Computed values

According to GGA-PBEsol, tetragonal As2 B5 P1 Sb2 (space group I-4m2) (remark: without LO-TO splitting) has a highest zone-center phonon of 705 cm⁻¹.
According to HISS, L12 Pt3Ge has a volume of 14.9 Å³ per atom.
Experimentally, Al (Fm-3m) has a volume of 16.41 Å³/atom (diffraction). At the GGA-PBEsol level, rhombohedral Al (space group R-3m) shows a volume of 16.3 Å³ per atom.
According to GGA-PBEsol, tetragonal Ir2 Mn1 Mo1 (space group P4/mmm) has a magnetic moment of 0.27 μB per atom.
At the SCAN+rVV10 level, VSn2SSe5 (space group P3m1) (on the lattice of TaSn2SSe5) shows a magnetic moment of 0.11 μB per atom.
According to r²SCAN, orthorhombic Al1 Co1 V2 (space group Immm) has a formation energy of -0.30 eV per atom.
Experiment gives Li1 O1 (P63/mmc) a volume of 8.37 Å³/atom (diffraction). According to MACE-MPA-0 (machine-learned potential), cubic Li1 O1 (space group Fm-3m) has a volume of 8.5 Å³ per atom.
According to SCAN+rVV10, tetragonal Hf2 S7 Sr3 (space group I4/mmm) has an electron effective mass of 0.26 electron masses.
Experimentally, Ir1 Nb1 Si1 (Pnma) has a = 6.413, b = 3.795, c = 7.277 Å (diffraction, on the paper's own axes). According to r²SCAN, orthorhombic Ir1 Nb1 Si1 (space group Pnma) has a density of 11.72 g/cm³, a mean distance to the nearest neighbour of 2.493 Å, a lattice constant a of 6.436 Å, a lattice constant b of 3.789 Å, a lattice constant c of 7.282 Å and a mean distance from the Nb site to its 16 nearest neighbours of 3.004 Å.
At the SevenNet-0 (machine-learned potential) level, Zr3Ni2Cu (space group P4/mmm) shows an elastic constant C44 of 21.33 GPa, a Poisson's ratio (Hill average) of 0.449, a longitudinal speed of sound in a polycrystal of 4.191 km/s, a transverse speed of sound in a polycrystal of 1.271 km/s and an elastic Debye temperature of 168.3 K.
At the r²SCAN level, cubic S2 V1 (space group Pa-3) shows a largest spin moment on one atom of 2.346 μB.
According to HSE, orthorhombic Ge2 Hf1 O8 Ti1 (space group Imm2) (+1.5% isotropic strain within the (001) plane) has a calculated smallest direct gap of 3.445 eV, an energy relative to the unstrained cell of 5.166 meV/atom and a mean in-plane stress, positive in tension of 5.347 GPa.
According to vdW-DF, tetragonal La1 Ni1 Rh1 Sn2 (space group P4/nmm) (remark: doubtful: it includes the strain energy of another functional's geometry) has a formation energy of -0.52 eV per atom.
At the GGA-PBEsol level, monoclinic Cd2 Fe1 Se1 Te2 (space group C2/m) (constrained to the FeGe2SeTe2 lattice) (remark: doubtful: the cell's symmetry or starting geometry may have kept it from a lower structure) shows a density of states within about 0.4 eV of the Fermi level of 0.784 states/eV per atom and a largest spin moment on one atom of 2.656 μB.
At the DFT-LDA level, Cu2InSn (space group Amm2) (remark: doubtful: it includes the strain energy of another functional's geometry) shows an energy relative to the Pmmn structure of -2.82 meV/atom.
According to MS1, cubic Ag1 Al1 Cu1 Ti1 (space group F-43m) has a formation energy of -0.25 eV per atom.
At the PET-MAD-S 1.6 (machine-learned potential) level, Pt3Ag5 (space group R-3m) shows a lowest optical phonon at the zone centre (negative if imaginary) of 67.93 cm⁻¹.
In experiments on unstrained Ca1 O4 Sc2 (Pnma), the volume is 12.20 Å³/atom (diffraction). At the r²SCAN level, orthorhombic Ca1 O4 Sc2 (space group Pnma) (+3% uniaxial strain parallel to [010]) shows a volume of 12.0 Å³ per atom.
According to mBJ, trigonal Cl6 Mo1 (space group P-31m) has a calculated band gap of 1.57 eV.
According to HSE, ZrVSi2O7 (space group C2) (spins alternating (001) planes) has a calculated band gap of 2.99 eV.
According to PET-OMat-S (machine-learned potential), tetragonal Cr1 N4 Nb1 Zr2 (space group I-4m2) has an elastic constant C44 of 68.66 GPa, a Poisson's ratio (Hill average) of 0.325, a longitudinal speed of sound in a polycrystal of 7.529 km/s, a transverse speed of sound in a polycrystal of 3.831 km/s and an elastic Debye temperature of 571.2 K.
At the PBEsol+D3(BJ) level, orthorhombic Al1 Cu2 Ga1 Se4 (space group Aem2) (remark: doubtful: it includes the strain energy of another functional's geometry) shows a formation energy of -0.42 eV per atom.
At the r²SCAN level, orthorhombic Ga1 In2 S1 (space group Cmcm) (-2% isotropic strain within the (010) plane) shows a density of states within about 0.2 eV of the Fermi level of 0.325 states/eV per atom and a mean in-plane stress, positive in tension of -1.834 GPa.
When Cd1 O1 (Fm-3m) is measured, the volume is 12.95 Å³/atom (diffraction). At the GGA-PBEsol level, cubic Cd1 O1 (space group Pm-3m) shows a volume of 12.0 Å³ per atom.
According to PET-MAD-S 1.6 (machine-learned potential), rhombohedral La1 Nb1 P2 (space group R-3m) has a shear modulus (Hill average) of 59.59 GPa, a Young's modulus (Hill average) of 149.8 GPa, an elastic constant C11 of 175.6 GPa, an elastic constant C12 of 52.27 GPa, an elastic constant C13 of 76.76 GPa and an elastic constant C33 of 162.7 GPa.
According to HISS, tetragonal Ca1 In1 Si2 Zn1 (space group I-4m2) has a bulk modulus of 64 GPa.
When CaSiO3 (P-1) is measured, the volume is 13.26 Å³/atom (diffraction). According to AM05, cubic CaSiO3 perovskite has a volume of 9.2 Å³ per atom.
At the r²SCAN level, monoclinic Pt2 Se8 Sn1 V1 (space group P2/m) shows a density of states within about 0.4 eV of the Fermi level of 0.291 states/eV per atom, a spin polarisation near the Fermi level of 43.91 % and a largest spin moment on one atom of 1.622 μB.
According to GGA-PBEsol, cubic CsPbCl3 (space group Pm-3m) (+1% biaxial strain in the (001) plane, other dimensions held) has an energy relative to the unstrained cell of 1.207 meV/atom and a mean in-plane stress, positive in tension of 0.629 GPa.
At the DD-RSH-CAM level, monoclinic C20H12N4S4 (space group C2/c) (at p = 1 GPa) shows a calculated band gap of 2.42 eV.
According to GGA-PBEsol, tetragonal Al2 Cu2 Ir1 Ni2 Pt1 (space group P-4m2) has a volume of 12.5 Å³ per atom.
At the r²SCAN level, monoclinic Be3 Pb3 S2 Se4 (space group Cm) (+0.75% uniaxial strain parallel to [010]) shows a calculated band gap of 1.29 eV.